HSE06 hybrid DFT run on SiZrGe2O8 (P-42m, no. 111) finished: calculated band gap E_g = 3.8 eV
r2SCAN meta-GGA run on Sc3Ni2Ag (P4/mmm, no. 123), +2.4% (100) biaxial strain finished: c lattice constant = 10.26 Å, ρ = 5.715 g/cm3, avg. NN distance r_NN = 2.786 Å, minimum first-shell coordination distance d_min of Ag = 3.016 Å, longest center-to-vertex distance in the Ag coordination polyhedron = 3.538 Å, lattice strain Δd/d_0 of the (100) planes = -2.558 %
PET-OMat-S (machine-learned potential) run on α-tungsten monoboride, -0.5% (110) biaxial strain finished: mean atomic volume = 10 Å³/atom [measured: unstrained WB (I41/amd): volume 10.27 Å³/atom (diffraction)]
r2SCAN+rVV10 run on iron oxychloride (P2/c, no. 13), fixed FeOBr cell finished: maximum spin magnetic moment on a single atom = 3.880 μB
r2SCAN meta-GGA run on Mg2Sc6O (Fm-3m), -3.6% biaxial strain in the (001) plane finished: calculated band gap E_g = 0.0 eV
mBJ run on K2TeO2F4 (I4/m, no. 87) finished: calculated minimum direct energy gap = 6.029 eV
PET-MAD-S 1.6 (machine-learned potential) run on CdHgSTe (P3m1, no. 156), +1.5% biaxial (11-20) strain at constant perpendicular cell length (remark: without LO-TO splitting) finished: highest Γ-point phonon frequency = 225 cm^-1
DFT (PBEsol) run on fcc nickel finished: B_0 = 226 GPa [measured: bulk modulus 172.2 GPa (single crystal, 303 K, rectangular parallelepiped resonance)]
r2SCAN meta-GGA run on Sn4C2AsSe (P-6m2, no. 187) finished: ΔE_f = 0.6 eV/atom
DFT-LDA run on Pd (Im-3m) finished: mean atomic volume = 14 Å³/atom [measured: Pd (Fm-3m): volume 14.75 Å³/atom (diffraction)]
DFT (PBEsol) run on NaAu3MnTe4 (P-43m, no. 215), fixed NaAu3TiTe4 cell (remark: doubtful) finished: mean density of states in a window of roughly ±0.2 eV centred on E_F = 0.355 states/eV per atom
BEEF-vdW run on CoNiZnO4 (Imma, no. 74), at 2.5 GPa finished: mean density of states in a window of roughly ±0.4 eV centred on E_F = 0.315 states/eV per atom, spin polarisation near the Fermi level = 78.35 %, maximum spin magnetic moment on a single atom = 0.822 μB
r2SCAN meta-GGA run on Gd2Cu2AlGa5 (Amm2, no. 38) finished: net spin moment = 1.4 μB/atom
DFT-LDA run on manganese diselenide (P-3m1, no. 164) finished: mean density of states in a window of roughly ±0.2 eV centred on E_F = 0.685 states/eV per atom, average Fermi velocity = 3.281 10⁵ m/s, spin polarisation near the Fermi level = -37.27 %, maximum spin magnetic moment on a single atom = 2.326 μB, magnetocrystalline anisotropy energy (MAE, easy axis positive) = -0.016 meV/atom, magneto-crystalline anisotropy energy (MAE) per volume (positive values favour an easy axis) = -0.140 MJ/m³ [measured: MnSe2 (pyrite, Pa-3): ordered moment 5 μB (for Mn)]
HISS run on Ca4Ni4Al (C2/m, no. 12), +1.5% biaxial (010) strain at constant perpendicular cell length finished: calculated band gap E_g = 0.0 eV
rSCAN run on strontium hexaboride (Pm-3m, no. 221) (remark: doubtful: so small a gap may close between the k-points) finished: calculated band gap E_g = 0.0 eV [measured: band gap 1.0 eV (cubic hexaboride (CaB6 type), 20 K, ARPES)]
PET-OMAD-S (machine-learned potential) run on ordered PbSe0.5S0.5 (P4/mmm, no. 123) finished: mean atomic volume = 27 Å³/atom
WC run on IrNiP (P4/nmm) (remark: doubtful: it includes the strain energy of another functional's geometry) finished: ΔE_f = -0.4 eV/atom
DFT (PBEsol) run on CsO3Cl (R3m) finished: a-axis length = 6.344 Å, c lattice constant = 8.301 Å, ρ = 3.726 g/cm3, avg. NN distance r_NN = 1.843 Å [measured: a = 6.424, c = 8.254 Å, density 3.57 g/cm³]
AM05 run on ZrMoSi (Pnma, no. 62) (remark: doubtful: it includes the strain energy of another functional's geometry) finished: ΔE_f = -0.8 eV/atom
mBEEF run on rubidium lead bromide (R-3c, no. 167) finished: ΔE_f = -1.5 eV/atom
HSE06 hybrid DFT run on Cd4Pd2GaAl (P-6m2, no. 187), +1.2% (0001) biaxial strain finished: calculated band gap E_g = 0.0 eV
r2SCAN meta-GGA run on Lu2Cr2C3 (C2/m, no. 12) finished: mean atomic volume = 13 Å³/atom
DFT (PBEsol) run on WCo4Al3 (I4/mmm) finished: mean density of states in a window of roughly ±0.2 eV centred on E_F = 0.524 states/eV per atom, spin polarisation near the Fermi level = 15.11 %, maximum spin magnetic moment on a single atom = 0.724 μB, magnetocrystalline anisotropy energy (MAE, easy axis positive) = 0.029 meV/atom, magneto-crystalline anisotropy energy (MAE) per volume (positive values favour an easy axis) = 0.389 MJ/m³, orbital magnetic moment of the most magnetic element = 0.035 μB
rVV10 run on C6H12AgN2O8 (P-1, no. 2), -2.4% (001) biaxial strain finished: mean atomic volume = 9 Å³/atom
WC run on K2AgCoCl6 (P-3m1, no. 164) (remark: doubtful: it includes the strain energy of another functional's geometry) finished: ΔE_f = -1.2 eV/atom
r2SCAN+rVV10+SOC run on Pb4Cd2O4BrCl3 (P1, no. 1), +1.5% (010) biaxial strain finished: average electron effective mass = 0.52 m₀
HSE06 hybrid DFT run on La4Ti3O12 (R-3), -0.8% biaxial strain in the (0001) plane finished: calculated band gap E_g = 4.6 eV [measured: unstrained La4Ti3O12 (R-3): band gap 3.95 eV (powder, diffuse reflectance onset)]
LDA (VWN) run on Ti3GaC (Pm-3m, no. 221) finished: mean density of states in a window of roughly ±0.2 eV centred on E_F = 0.634 states/eV per atom
DFT-LDA run on Cd2Zn4S2TeSe3 (Cm, no. 8), under uniaxial strain of -1% in the [001] direction finished: calculated minimum direct energy gap = 0.722 eV
B3LYP run on monoclinic wolframite scandium niobate finished: calculated minimum direct energy gap = 5.442 eV [measured: optical gap 4.8 eV (from a fit with excitons, not a Tauc plot, at room temperature, by diffuse reflectance, on a powder)]
r2SCAN-L run on Mg3TiRh4 (P4/mmm, no. 123) finished: ΔE_f = -0.7 eV/atom